Calculated properties

In experiments on unstrained LiO (P63/mmc), the optical gap is 3.0 eV (powder, 295 K, UV/Vis diffuse reflectance).
Q: What does GW (G0W0 from PBE) give for Föppl-structure lithium peroxide (under biaxial strain of +3% in the (11-20) plane, other dimensions fixed)?
A: The theoretical bandgap energy is 5.11 eV.

Task: estimate the PBEsol result for B1 sodium bromide (under biaxial strain of +3% in the (111) plane, other dimensions fixed).
Answer: elastic strain energy 5.074 meV per atom and direction-averaged in-plane stress σip (positive for tension) 1.311 GPa

Q: What does PBEsol give for tetragonal Pd2Si2Y [I4/mmm]?
A: The ΔHf is -1.02 eV per atom.

Task: estimate the PBEsol result for tetragonal AlAs3B2 [I-4m2].
Answer: orientationally averaged effective hole mass (harmonic average) 0.237 m_0, G_Hill 75.12 GPa, polycrystalline Young's modulus (Hill) 183.2 GPa, elastic constant C11 222.6 GPa and elastic constant C12 28.84 GPa

Task: estimate the PET-OMAD-S (machine-learned potential) result for chalcopyrite cadmium tin arsenide (remark: without LO-TO splitting).
Answer: highest phonon wavenumber at q = 0 (without LO–TO splitting) 222 1/cm

Task: estimate the PBEsol result for A15 V3Si [Pm-3n].
Answer: DOS near EF (about ±0.2 eV) 1.506 states/eV per atom

Q: What does GLLB-SC give for zinc-blende beryllium sulfide?
A: The orientationally averaged effective hole mass (harmonic average) is 0.493 m_0.

Task: estimate the PBE result for trigonal ordered ZnS0.5Se0.5 [P3m1] (biaxially strained by -0.8% in the (0001) plane).
Answer: elastic strain energy 1.435 meV per atom and direction-averaged in-plane stress σip (positive for tension) -1.069 GPa

Task: estimate the PBEsol result for tetragonal LaP2Sc [P4/mmm].
Answer: volume 22.7 A^3/atom

Q: What does HSE06@PBE give for CaMg2Bi2 [P-3m1]?
A: The theoretical lowest direct bandgap is 1.158 eV.

When unstrained In (I4/mmm) is measured, the plasma energy is 10.9 eV (unrestricted Drude plus two-Lorentz fit).
Task: estimate the PBE result for face-centered tetragonal indium (sheared by +1.5% between the [001] and [100] axes) (remark: doubtful: the k-mesh, or the interpolation on it, may be too coarse).
Answer: direction-averaged Drude plasma frequency 10.08 eV and orientation-averaged ρλ product 7.504 10⁻¹⁶ Ω m²

Task: estimate the WC result for B2 AgSc [Pm-3m].
Answer: DOS near EF (about ±0.2 eV) 0.856 states/eV per atom and average Fermi velocity 4.306 10⁵ m/s

Task: estimate the LDA result for cubic strontium fluorochloride [F-43m] (remark: doubtful: the cell and its end members may not have kept one structure).
Answer: alloy formation enthalpy from the Fm-3m parent compounds SrF2 and SrCl2 215.7 meV per atom

Q: What does PET-MAD-S 1.6 (machine-learned potential) give for tetragonal Cu2Ga [I4/mmm]?
A: The elastic constant C11 is 120.5 GPa, the elastic constant C12 is 123.0 GPa, the elastic constant C13 is 108.3 GPa, the elastic constant C33 is 164.1 GPa and the elastic constant C44 is 84.08 GPa.

When unstrained CdS (wurtzite, P63mc) is measured, the hole mass is 0.8 m_e.
Q: What does GLLB-SC give for hawleyite (cadmium sulfide) (biaxially strained by -1.5% in the (111) plane)?
A: The orientationally averaged effective hole mass (harmonic average) is 0.402 m_0.

Task: estimate the PBE+D3(BJ) result for rock-salt BaTe [Fm-3m].
Answer: theoretical lowest direct bandgap 1.894 eV

When C2CaMgO6 (R-3) is measured, the volume is 10.67 Å³/atom (297 K, diffraction).
Task: estimate the LDA result for dolomite (C2CaMgO6).
Answer: volume 10.2 A^3/atom

Q: What does r²SCAN give for GeSi3 [P-4m2] (+3.6% biaxial strain in the (110) plane)?
A: The out-of-plane strain ε⊥ for the (110) orientation is -2.622 %.

Task: estimate the r²SCAN result for orthorhombic osmium diboride [Pmmn].
Answer: DOS near EF (about ±0.4 eV) 0.199 states/eV per atom, direction-averaged Drude plasma frequency 4.600 eV and orientation-averaged ρλ product 15.74 10⁻¹⁶ Ω m²

Experiment gives unstrained NbB2 (P6/mmm) a band gap of 0 eV (a metal, no gap).
Task: estimate the PBEsol result for hexagonal niobium diboride (under biaxial strain of +2% in the (11-20) plane, other dimensions fixed).
Answer: theoretical bandgap energy 0.00 eV

Task: estimate the LDA result for TiSiC2 [P3m1] (-1% uniaxial strain along [1-100]) (remark: doubtful: the k-points may have missed a band edge, or a crossing of bands).
Answer: theoretical bandgap energy 1.01 eV

Task: estimate the PET-OMat-S (machine-learned potential) result for zinc-blende aluminum phosphide [F-43m] (uniaxial strain ε = +0.8% along [001]).
Answer: elastic strain energy 0.402 meV per atom and longitudinal stress in uniaxial tension (+) or compression (−) 0.741 GPa

In experiments on LaB6 (Pm-3m), the electron–phonon coupling constant is 0.33 (by McMillan's formula, from superconducting transition temperature).
Task: estimate the PBEsol result for cubic lanthanum hexaboride [Pm-3m].
Answer: electron-phonon coupling constant λ 0.209 and electron mean free path at 300 K 24.28 nm

Experiment gives CsCl (Pm-3m) at ambient pressure a band gap of 8.3 eV.
Q: What does HSE06 give for alpha-cesium chloride [Pm-3m] (under 4.5 GPa)?
A: The theoretical bandgap energy is 6.31 eV.